{"compound": "NiBr2", "space_group": "R-3m, rhombohedral", "experiment": "band gap 3.5 eV (single crystal, 100 K, photoconductivity)", "method": "rev-vdW-DF2", "calculated VBM–CBM gap [eV]": 0.4}
{"compound": "ZrTiSi4", "space_group": "C2/m, monoclinic", "method": "WC", "calculated VBM–CBM gap [eV]": 0.0}
{"compound": "GeSn3C4", "space_group": "R3m, rhombohedral", "system": "under 15 GPa", "method": "GGA-PBEsol", "calculated VBM–CBM gap [eV]": 0.0}
{"compound": "GeSi3O8", "space_group": "Cmmm", "method": "B3LYP", "calculated VBM–CBM gap [eV]": 6.2}
{"compound": "Pb2BiTaO6", "space_group": "Pmm2, orthorhombic", "method": "vdW-DF-cx", "calculated VBM–CBM gap [eV]": 1.3}
{"compound": "BaPbSn2O6", "space_group": "Cm, monoclinic", "method": "DFT-LDA", "calculated VBM–CBM gap [eV]": 0.9}
{"compound": "Ba2LuNbO6", "space_group": "Fm-3m", "method": "GGA-PBEsol", "calculated VBM–CBM gap [eV]": 2.9}
{"compound": "Al6Ga2P7N", "space_group": "Cm, monoclinic", "method": "PBE+D3", "calculated VBM–CBM gap [eV]": 0.6}
{"compound": "zinc-blende BeS", "space_group": "F-43m", "experiment": "band gap 5.5 eV", "method": "GW (G0W0@PBE)", "calculated VBM–CBM gap [eV]": 4.6}
{"compound": "CoNi3W8", "space_group": "Pm-3m, cubic", "method": "AM05", "calculated VBM–CBM gap [eV]": 0.0}
{"compound": "rutile SnO2", "space_group": "P42/mnm", "system": "+0.75% shear strain between [100] and [001]", "experiment": "unstrained SnO2 (P42/mnm): band gap 3.54 eV", "method": "GW (G0W0@PBE)", "calculated VBM–CBM gap [eV]": 1.7}
{"compound": "scheelite-type NaO4I", "system": "under 6 GPa", "method": "HSE06@PBE", "calculated VBM–CBM gap [eV]": 3.8}
{"compound": "La2O2Bi2Se3S", "system": "free-standing 2D crystal", "method": "HSE", "calculated VBM–CBM gap [eV]": 1.1}
{"compound": "CuPt-ordered InGaSb2", "space_group": "R3m", "system": "at 3 GPa", "experiment": "Ga0.5In0.5Sb (alloy, F-43m) at ambient pressure: band gap 0.43 eV", "method": "BLYP", "calculated VBM–CBM gap [eV]": 0.0}
{"compound": "ZrSnS2Se2", "system": "free-standing 2D crystal, +2% uniaxial strain along the shortest lattice vector, other dimensions fixed", "method": "HSE03", "calculated VBM–CBM gap [eV]": 0.3}
{"compound": "PbZrO3", "space_group": "Cmcm, orthorhombic", "system": "+2.4% uniaxial strain parallel to [100]", "method": "r²SCAN", "calculated VBM–CBM gap [eV]": 2.6}
{"compound": "rhombohedral Sb", "space_group": "R-3m, rhombohedral", "system": "+1.2% (0001) biaxial strain", "experiment": "unstrained Sb (amorphous): band gap 0.1 eV", "method": "DFT-LDA", "calculated VBM–CBM gap [eV]": 0.0}
{"compound": "Hf2ZrTi2S10", "system": "free-standing 2D crystal, uniaxial strain εyy = +1%, y in-plane and ⊥ shortest lattice vector", "method": "HSE", "calculated VBM–CBM gap [eV]": 1.4}
{"compound": "B2 TmCd", "method": "GGA-PBEsol", "calculated VBM–CBM gap [eV]": 0.0}
{"compound": "Ti3CrN4", "space_group": "Pm-3m, cubic", "method": "r²SCAN", "calculated VBM–CBM gap [eV]": 0.0}
{"compound": "In4GaP3As2", "space_group": "R3m", "system": "+2.4% biaxial strain in the (0001) plane, other dimensions held", "method": "GGA-PBEsol", "calculated VBM–CBM gap [eV]": 0.0}
{"compound": "Mg2HfSnO6", "space_group": "P4/mmm, tetragonal", "method": "HSE06@PBE", "calculated VBM–CBM gap [eV]": 2.2}
{"compound": "LiBaGaF6", "space_group": "P312, trigonal", "method": "GGA-PBEsol", "calculated VBM–CBM gap [eV]": 6.1}
{"compound": "In4AlP4Bi", "space_group": "Cm, monoclinic", "method": "TPSS", "calculated VBM–CBM gap [eV]": 0.0}
{"compound": "HfZrGe2O8", "space_group": "I-4m2, tetragonal", "system": "-4.5% (001) biaxial strain", "method": "r2SCAN+rVV10", "calculated VBM–CBM gap [eV]": 4.9}
{"compound": "Ru2GeSi", "space_group": "P21, monoclinic", "experiment": "RuSi0.5Ge0.5 (alloy, P213): band gap 0.2 eV (electrical transport)", "method": "GW (G0W0@PBE)", "remark": "doubtful: the step to a band edge, which was taken from another method's bands, may not hold here", "calculated VBM–CBM gap [eV]": 0.3}
{"compound": "Ga2AlAs3", "space_group": "Imm2, orthorhombic", "system": "+3% [010] uniaxial strain, lateral dimensions fixed", "method": "B3LYP", "calculated VBM–CBM gap [eV]": 1.7}
{"compound": "CdZnTe2", "space_group": "P3m1, trigonal", "method": "GGA-PBE", "calculated VBM–CBM gap [eV]": 0.6}
{"compound": "wurtzite MgTe", "system": "+1.5% biaxial strain in (0001), no Poisson relaxation", "experiment": "unstrained MgTe (β, wurtzite, P63mc): band gap 3.49 eV (direct)", "method": "GW (G0W0@PBE)", "calculated VBM–CBM gap [eV]": 3.3}
{"compound": "PbAl2HfO6", "space_group": "Imm2", "method": "HSE06@PBE", "calculated VBM–CBM gap [eV]": 4.5}
{"compound": "Cd4HgTe5", "space_group": "Imm2", "system": "+1.5% uniaxial strain along [100]", "experiment": "unstrained Cd4HgTe5 (alloy, F-43m): band gap 1.05 eV (300 K, optical transmission)", "method": "GGA-PBEsol", "calculated VBM–CBM gap [eV]": 0.3}
{"compound": "Sn3SiC2", "space_group": "P3m1, trigonal", "system": "under 3 GPa", "method": "GGA-PBEsol", "calculated VBM–CBM gap [eV]": 0.0}